Calculated properties

With MACE-MPA-0 (machine-learned potential), we obtain for Pb2HfSnO6 [Pmm2, orthorhombic] a volume per atom of 14.5 Å3/atom.
Calculations on ordered Na0.25Li0.75NiO2 [C2/m, monoclinic] with r2SCAN meta-GGA yield a maximum spin magnetic moment on a single atom of 1.620 Bohr magnetons.
With DFT (PBEsol), we obtain for beta-Mg3As2 [P-3m1] a volume per atom of 21.0 Å3/atom. Experiment gives Mg3As2 (Pn-3m) a volume of 22.70 Å³/atom (diffraction).
Calculations on ordered Zr0.25Ti0.75O2 [C222, orthorhombic] (uniaxial [001] strain of +1.5%) with DFT (PBEsol) yield a lattice constant a of 5.369 Å, a lattice parameter b of 9.833 Å, a unit-cell parameter c of 5.495 Å, a D_calc of 4.153 g cm⁻³, a nearest-neighbor distance averaged over all atoms of 1.944 Å and a minimum first-shell coordination distance d_min of Zr of 2.047 Å.